We ran PBE on hcp Cu (space group P63/mmc) (+2.4% biaxial strain in the (11-20) plane, other dimensions held) (remark: without LO-TO splitting) and found that its ω<sub>max</sub>(Γ) is 239 cm-1.
We ran PET-OMat-S (machine-learned potential) on CrMo<sub>3</sub>N<sub>4</sub> (space group P2/m) (remark: without LO-TO splitting) and found that its ω<sub>max</sub>(Γ) is 619 cm-1.
When AgNi<sub>2</sub>Sn (space group Fm-3m) is calculated with PBEsol (remark: without LO-TO splitting), the ω<sub>max</sub>(Γ) is 210 cm-1.
When ZrGeO<sub>4</sub> (zirconium orthogermanate) (space group P-4m2) is calculated with PBE (remark: without LO-TO splitting), the ω<sub>max</sub>(Γ) is 674 cm-1. Experimentally, ZrGeO4 (I41/a) has a highest zone-centre phonon of 802 cm⁻¹ (powder, Raman spectroscopy).